DFT results

Calculations on HfTaAl6 [P4/mmm] with DFT-r2SCAN yield a magnetic moment per atom of 0.00 μB per atom.
Calculations on GaPbBaF₇ [P1̄, triclinic] (element: F, temperature: 800, vacancies: 0) with PET-MAD, by classical dynamics (remark: an upper limit) yield a log₁₀ D_tr of F in the defect-free crystal at 800 K (uMLIP-MD, value or upper bound) of -6.88 cm²/s and a log₁₀ σ_ion of F (value or upper limit, 800 K, perfect crystal, uMLIP-MD) of -1.68 S/cm.
Calculations on Rb₂SbF₅ [Cmcm, orthorhombic] with DFT-r2SCAN yield a volume per atom of 18.6 A^3/atom.
Calculations on the Hg point defect in the Al₆Ga₂₈In₂N₃₆ host with VASP (HSE06 on PBE+U geometries) yield a hole capture barrier height of 0.490 eV and a radiative capture coefficient for electrons of 0.281 10⁻¹³ cm³/s.
With DFT-r2SCAN, we obtain for ordered Ga₁.₅Al₀.₅O₃ [R3, rhombohedral] a mass per unit volume of 5.90 g/cm^3, a decomposition energy ΔE_d (compound minus competing phases) of 18 meV atom⁻¹ and an atomisation energy per atom of 5.29 eV atom⁻¹.
Calculations on inverse perovskite PbBa₃O(211) surface with r²SCAN+rVV10 yield a surface energy per unit area of 0.68 J/m^2.
Calculations on langbeinite (K₂Mg₂S₃O₁₂) with DFT-r2SCAN yield a computed band gap of 6.57 eV.
With DFT-HSE06, we obtain for PbTiB₂O₆ [R3̄, rhombohedral] a computed band gap of 3.93 eV.
Calculations on PdScSi [Pnma, orthorhombic] with DFT-r2SCAN yield a formation enthalpy of -1.01 eV atom⁻¹.
Calculations on Y2Be2GeO7 [P-421m] with DFT-r2SCAN yield a formation enthalpy of -3.13 eV atom⁻¹.
Calculations on CdAuPt₂(001) surface [P2/m, monoclinic] with DFT-PBE yield a surface energy per unit area of 0.76 J/m^2.
With DFT-r2SCAN, we obtain for Ni₄Ce₃Si₄ [Immm, orthorhombic] a formation enthalpy of -0.78 eV atom⁻¹.
Calculations on RbI₂ [P4/mmm, tetragonal] with r²SCAN+rVV10 yield a volume per atom of 47.4 A^3/atom.
Calculations on WSe₂ (dopant: Nb, doping density: 10^20.3/cm³, growth: 1100 °C at anion share 0.65) with our DFT code (r²SCAN) yield a base-10 logarithm of the hole concentration per cm³ of 20.30, an acceptor ionisation energy of 0.0823 eV and a thermodynamic supersaturation of -0.506 eV.
With our DFT code (LDA), we obtain for TiC on 2.1 nm HfO2 and 0.5 nm SiO2, cap plane with 2 Ta, oxygen plane with 3 C a V_th of 0.105 V, a common logarithm of the gate leakage current per unit area of -3.18 A/cm², a sheet carrier concentration in the channel of 10.6 10¹²/cm², a metal gate EWF of 4.30 eV and an ideal work of separation of 7.98 J/m^2.
Calculations on EuLaSb [I4/mmm, tetragonal] with r²SCAN+rVV10 yield an elongation of the equilibrium crystal habit of 1.1, a flatness of the equilibrium crystal shape of 1, a Wulff-averaged surface energy of 0.83 J/m^2, an E_form (5 nm NP) of -0.869 eV atom⁻¹ and a relative area of the {001} form in the equilibrium morphology of 15 %.
With DFT-HSE06, we obtain for AlGe6VO16 [Pmmm] a computed band gap of 2.38 eV.
Calculations on LiClO₃ [R3̄, rhombohedral] with optB86b-vdW yield a mass per unit volume of 2.56 g/cm^3. In experiments on LiClO3 (phase not stated), the density is 2.631 g/cm³ (293 K).
Calculations on ε-SnAg₃(201) surface with DFT-r2SCAN yield a surface energy per unit area of 0.70 J/m^2.
Calculations on Au₂CuTh [Pmmn, orthorhombic] with DFT-r2SCAN yield a volume per atom of 20.7 A^3/atom.
Calculations on Sn in Si(001) under +3% strain exposed to Sb at Δμ_Sb = −0.34 eV with VASP (PBE) yield a surface energy σ of 0.613 J/m^2, a chemical potential at which the surface clears of -0.994 eV, a separation from the nearest phase boundary of 0.55 eV and an energy change upon segregation ΔE_seg of -0.331 eV.
With r²SCAN, against HSE06's band edges, we obtain for interstitial H in Ga3Al2P5 [Cmc21] an E_C − E_D of 1.31 eV, an acceptor level of interstitial hydrogen above the valence-band maximum of 1.06 eV and an ionisation energy of the defect's deepest level with respect to the closer band edge of 1.06 eV.
With DFT-r2SCAN, we obtain for Sr2CeO4 [Pbam] a mass per unit volume of 5.51 g/cm^3, a decomposition energy ΔE_d (compound minus competing phases) of -36 meV atom⁻¹ and an atomisation energy per atom of 6.04 eV atom⁻¹.
Calculations on Ruddlesden-Popper PbBa₂O₄ with DFT-HSE06 yield a computed band gap of 2.47 eV. As measured, it has an optical gap of 1.45 eV (from a Tauc plot, at an unstated temperature, by diffuse reflectance, on a powder).